Computed values

According to PBE, Mn$_{3}$ZnN [Pm$\bar{3}$m, No. 221] (remark: not the ground state) has a lattice constant a of 3.783 angstrom, a density of 7.488 g/cm3 and a mean nearest-neighbour distance of 2.048 angstrom. In experiments on it, a = 3.902 Å (diffraction).

At the PBEsol level, Li4HgGeO4 [C2/m, no. 12] shows a minimum first-shell coordination distance d$_{min}$ of Hg of 2.006 angstrom and a longest Hg bond length in the first coordination shell of 2.006 angstrom.

At the PBE+U level, Mg2Mn9ZnO16 [C2] shows a volume per atom of 11.4 Å³/atom.

At the PBE+U level, TiSn$_{2}$SiO$_{8}$ [P3m1, No. 156] (4 GPa) shows a hole conductivity effective mass (directional harmonic mean) of 3.040 m_e.